Calculated properties

According to r2SCAN+rVV10, Cs3(O2)2 (Fdd2, #43) (remark: the magnetic order is undecided) has a maximum local magnetic moment of 0.19 Bohr magnetons, a saturation magnetization of 0.07 T and a min(E_non-FM) − E_FM of 2 meV per magnetic atom. According to r2SCAN+U, Na4CoO3 (sodium cobalt oxide) (Cc, #9) has a maximum local magnetic moment of 2.38 Bohr magnetons, a saturation magnetization of 0.00 T and a min(E_non-FM) − E_FM of -3 meV per magnetic atom. At the DFT-r2SCAN level, lithium ruthenate (C2/m, #12) (remark: the magnetic order is undecided) shows a maximum local magnetic moment of 0.58 Bohr magnetons, a saturation magnetization of 0.00 T, an abs((N_↑ − N_↓)/(N_↑ + N_↓)) at E_F of 0.00 % and a min(E_non-FM) − E_FM of -1 meV per magnetic atom. At the PBE0 level, Ca4IrO6 (calcium iridium oxide) (R-3c, #167) (remark: the magnetic order is undecided) shows a maximum local magnetic moment of 0.50 Bohr magnetons, a saturation magnetization of 0.08 T and a min(E_non-FM) − E_FM of -1 meV per magnetic atom. As measured, it has an ordered moment of 0.42 μB (for Ir, 4 K, neutron powder diffraction). At the r2SCANh level, lead nickel vanadate (I4_1cd, #110) shows a maximum local magnetic moment of 1.68 Bohr magnetons, a saturation magnetization of 0.00 T and a min(E_non-FM) − E_FM of -16 meV per magnetic atom. According to DFT-r2SCAN, EuGd2S4 (europium gadolinium sulfide) (I-42d, #122) (remark: the magnetic order is undecided) has a maximum local magnetic moment of 7.00 Bohr magnetons, a saturation magnetization of 0.53 T and a min(E_non-FM) − E_FM of -2 meV per magnetic atom. At the DFT-r2SCAN level, Ba4P (barium phosphide) (Fdd2, #43) shows a maximum local magnetic moment of 0.05 Bohr magnetons, a saturation magnetization of 0.04 T and an abs((N_↑ − N_↓)/(N_↑ + N_↓)) at E_F of 22 %. According to DFT-r2SCAN, Sc5ZrC4 (scandium zirconium carbide) (C2/m, #12) has a maximum local magnetic moment of 0.09 Bohr magnetons, a saturation magnetization of 0.08 T and an abs((N_↑ − N_↓)/(N_↑ + N_↓)) at E_F of 33 %.